Calculated properties

crystal, space group, functional, result, experimental value
NbTa4Zr, #10, SG4, theoretical E_gap 0.0 eV, -
SeZn, -, WC, volume per atom 23 Å3/atom, volume 22.55 Å³/atom (diffraction)